r²SCAN predicts that orthorhombic EuH2 (Pnma, #62) has a shear modulus of elasticity of 30.5 GPa, an E of 74.7 GPa, a Poisson ratio (ν) of 0.22, a ρ of 6.38 g/cm^3, a bulk modulus (K) of 44.7 GPa and a universal anisotropy of 0.03. Experimentally, it has a bulk modulus of 39.9 GPa (powder, compression in helium).